First-principles data

- BaPt2As (space group I-42d, tetragonal): HSE06 hybrid DFT calculated band gap 0.00 eV
- BaCaPt (space group P4/nmm, tetragonal): DFT-LDA calculated band gap 0.00 eV
- HfO2 (space group P42/nmc), +3% shear strain between [001] and [110]: r2SCAN meta-GGA calculated band gap 5.31 eV; vs experiment: unstrained HfO2 (P21/c): band gap = 5.9 eV
- Mg2PN3 (space group Cmc21, orthorhombic): r2SCAN meta-GGA calculated band gap 4.36 eV; vs experiment: band gap = 5.3 eV (powder, N K-edge X-ray emission and absorption spectroscopy)